First-principles data

monoclinic Mg₅CdO₆ (No. 12) by GGA-PBEsol -> lattice constant a 15.87 Å, lattice constant b 3.038 Å, lattice constant c 5.287 Å
hexagonal Co₂Al₅ (No. 194), V_Co⁰ (12-fold site), 28-atom supercell, Al-rich conditions by LAK (remark: doubtful: it includes the strain energy of another functional's geometry) -> defect formation energy 0.82 eV
orthorhombic CoNi₃B₂ (No. 42) by GGA-PBE -> lattice constant a 4.236 Å, lattice constant b 7.038 Å, lattice constant c 7.043 Å, density 8.119 g/cm³, mean distance to the nearest neighbour 2.124 Å, shortest distance between two atoms 2.118 Å
monoclinic Cu₅Al₃ (No. 12), Mn_Cu (next to 2 Al and 10 Cu), on 1 of 15 sublattice sites by GGA-PBEsol -> lattice constant a 11.01 Å, lattice constant b 2.755 Å, lattice constant c 8.686 Å, mean distance from the doped site to its 12 nearest neighbours 2.624 Å, change in volume per atom 0.697 %
rhombohedral Pb₅SSe₂Te₂ (No. 160) by GGA-PBE (remark: doubtful: it includes the strain energy of another functional's geometry) -> energy of formation -0.49 eV/atom
SnGe4SiN8 (C2/m), neutral Si-on-Ge antisite (4-fold site), 28-atom cell, from the pure elements by AM05 (remark: doubtful: it includes the strain energy of another functional's geometry) -> defect formation energy -1.61 eV
YSc3In2N6 (C2/m) by LDA (remark: doubtful: it includes the strain energy of another functional's geometry) -> energy of formation -1.66 eV/atom
tetragonal InTe (No. 140), Se_Te, on 1 of 16 sublattice sites by GGA-PBEsol (remark: doubtful) -> substitution energy -0.26 eV
CaZrS3 (Pnma), (010) surface, 5.5 Å film by GGA-PBEsol -> surface energy 0.96 J/m2
trigonal MgZn₂O₃ (No. 156) by r²SCAN -> calculated widest gap near the Fermi level 1.700 eV, calculated gap between filled and empty levels 1.700 eV; vs experiment: MgZn2O3 (alloy, P63mc): band gap = 3.99 eV (film, optical transmission)
β-Si₃N₄ (No. 176), V_N⁰ (site 2 of 2), supercell size: 28 atoms by r2SCAN+D3(BJ) -> calculated widest gap near the Fermi level 2.463 eV, calculated gap between filled and empty levels 0.000 eV; vs experiment: undoped Si3N4 (amorphous): band gap = 5.0 eV (stoichiometric)
orthorhombic LaTaO₄ (No. 36), P_O (site 3 of 4), on 1 of 16 sublattice sites by GGA-PBEsol (remark: doubtful: it includes the strain energy of another functional's geometry) -> substitution energy 7.00 eV
tetragonal TiCrN₂ (No. 123) by LDA -> net moment 0.58 μB/atom
monoclinic Na₄SiGeS₅O (No. 8) by GGA-PBE -> mean distance from O to its nearest neighbour 1.697 Å, mean distance from S to its nearest neighbour 2.152 Å
tetragonal ordered Si₀.₅Ge₀.₅ (No. 119), V_Ge⁰ (next to 4 Si), 30-atom supercell, Si-rich conditions by GGA-PBE -> defect formation energy 3.54 eV
Si2CN4 (Aea2), (100) surface, 11.0 Å film by non-SCC DFTB (tight binding) -> surface energy 0.61 J/m2